ScYSe3 (Pnma) was studied in r2SCAN, where its bulk modulus B0 equals 67 GPa.
Within r2SCAN+U, WMnO3F3 (P1) is found to have a ρ_calc of 5.45 g/cm3.
Within r2SCAN+rVV10, AgCs2BSe4 (P-1) is found to have a ρ_calc of 4.63 g/cm3, an energy relative to competing phases of 52 meV per atom and a cohesive energy of 3.45 eV/atom.
Fe2SbO6 (C2/m) was studied in r2SCAN, where its mean atomic volume equals 11.5 Å^3/atom.
Within r2SCAN, MoTaCuO6 (R3) is found to have a formation energy from the elements of -2.14 eV/atom.
PtNaSb (P6_3/mmc) was studied in r2SCAN+rVV10, where its formation energy from the elements equals -0.47 eV/atom.
Within HSE06, Li2AgAs (P63/mmc) is found to have a calculated band gap of 0.00 eV.
Mg2AsN3 (Cc) was studied in r2SCAN, where its magnetization M equals 0.00 μB/atom.
MoSrBa2O6 (Fm-3m) was studied in PBE, where its formation energy from the elements equals -2.60 eV/atom.
Within r2SCAN+rVV10, SrBaCs2I6 (P2_1/m) is found to have a formation energy from the elements of -1.93 eV/atom.
V3MgLi2O8 (P4_332) was studied in r2SCAN, where its ρ_calc equals 3.76 g/cm3, its energy relative to competing phases equals 58 meV per atom and its cohesive energy equals 5.59 eV/atom.
Within r2SCAN, NbMg2B6 (P6/mmm) (NM calculation) is found to have a shear modulus of 156 GPa and a tensile modulus of 366 GPa.
CaLiSb (P6_3/mmc) was studied in r2SCAN, where its mean atomic volume equals 24.8 Å^3/atom.
When CdSnO3 (perovskite type, Pnma) is measured, the density is 7.615 g/cm³ (X-ray cell volume). Within r2SCAN+U, ilmenite cadmium metastannate (R-3) is found to have a ρ_calc of 7.13 g/cm3 and an energy relative to competing phases of 1 meV per atom.
As measured, SnSO4 (Pnma) has a density of 4.15 g/cm³ (experimental, not X-ray). Within PBE, SnSO4 (C2221) is found to have a ρ_calc of 3.60 g/cm3, an energy relative to competing phases of 27 meV per atom and a cohesive energy of 4.45 eV/atom.
Measurements on BiPd (P63/mmc) find a density of 11.88 g/cm³ (sobolevskite, X-ray density). Within r2SCAN, BiPd (P6_3/mmc) is found to have a ρ_calc of 11.57 g/cm3, an energy relative to competing phases of -47 meV per atom, a cohesive energy of 3.49 eV/atom and a DOS(EF) of 0.42 per eV per atom.
Within r2SCAN+D4, Ge2O3Cl2 (R-3) is found to have a calculated Eg^dir of 4.47 eV.
ZrCl3 (Pnma) was studied in r2SCAN+D4, where its magnetization M equals 0.00 μB/atom.
Fe3MnF12 (C2/c) was studied in r2SCAN+U, where its ρ_calc equals 3.72 g/cm3 and its energy relative to competing phases equals 14 meV per atom.
Within HSE06, InLaBa2Se5 (Cmc2_1) is found to have a calculated band gap of 1.92 eV.
Be5SiB3 (Imm2) was studied in PBE, where its mean atomic volume equals 8.4 Å^3/atom.
HfCu3NaSe4 (P-43m) was studied in r2SCAN, where its ρ_calc equals 5.56 g/cm3, its energy relative to competing phases equals 85 meV per atom and its cohesive energy equals 4.04 eV/atom.
Pd3AuS4 (P42/m) was studied in r2SCAN, where its bulk modulus B0 equals 116 GPa.
Ag2VO2(PO4) (C2/m) was studied in r2SCAN, where its ρ_calc equals 5.36 g/cm3, its energy relative to competing phases equals -13 meV per atom and its cohesive energy equals 4.90 eV/atom.
Within r2SCAN, PdCuK2F6 (I4/mmm) is found to have a formation energy from the elements of -2.25 eV/atom.
ScTaB4 (P6/mmm) was studied in r2SCAN, where its magnetization M equals 0.00 μB/atom.
Within HSE06, Sr3Bi2 (R-3c) is found to have a calculated Eg^dir of 1.02 eV.
As measured, MnNaSi2O6 (C2/c) has a density of 3.51 g/cm³ (clinopyroxene). Within r2SCAN+rVV10, namansilite (MnNaSi2O6) is found to have a ρ_calc of 3.64 g/cm3 and a cohesive energy of 5.85 eV/atom.
Within r2SCAN, InY2 (P6_3/mmc) is found to have a ρ_calc of 5.70 g/cm3, an energy relative to competing phases of -2 meV per atom and a cohesive energy of 4.04 eV/atom.
Fe3O10S2 (P-1) was studied in r2SCAN+U, where its formation energy from the elements equals -1.57 eV/atom.
Ni2FeCr (P4_2/mmc) was studied in r2SCAN, where its mean atomic volume equals 11.4 Å^3/atom.
Measurements on MoMnSr2O6 (P21/c) find a volume of 12.81 Å³/atom (diffraction). Within r2SCAN, MoMnSr2O6 (R-3) is found to have a mean atomic volume of 12.7 Å^3/atom.